Computed values

Within DFT-LDA, SrCu2TiS4 (I222, No. 23) (3 GPa) (remark: doubtful: the gap is so narrow that the bands may be crossed or inverted) is found to have a calculated smallest valence-to-conduction band gap at the same k-point of 0.119 eV.

Within HSE06+D3, C2H12Ga2N2 (P21/c, No. 14) (1 GPa) is found to have a calculated smallest valence-to-conduction band gap at the same k-point of 6.034 eV.

CaClI (C2/m, No. 12) was studied in HSE06+D3(BJ), where its calculated smallest valence-to-conduction band gap at the same k-point equals 5.307 eV.

CaInGaTe4 (I-4) was studied in HSE06 hybrid DFT, where its calculated smallest valence-to-conduction band gap at the same k-point equals 1.448 eV.

Within GGA-PBEsol, Ga2Si2S7 (C2/m) is found to have a calculated smallest valence-to-conduction band gap at the same k-point of 1.206 eV.

Within r²SCAN-L, MgLi2GeS4 (I-42m, No. 121) (with the lattice vectors of MgLi2SnS4) is found to have a calculated smallest valence-to-conduction band gap at the same k-point of 2.655 eV.

Within GW (G₀W₀@PBE), InGaN2 (P3m1) is found to have a calculated smallest valence-to-conduction band gap at the same k-point of 0.745 eV. In the lab, In0.5Ga0.5N (alloy, wurtzite, P63mc) shows a band gap of 1.75 eV (film, 295 K, optical absorption).

Pb2CdSnTe4 (R3m) (-1% uniaxial strain along [0001]) was studied in TASK, where its calculated smallest valence-to-conduction band gap at the same k-point equals 1.329 eV.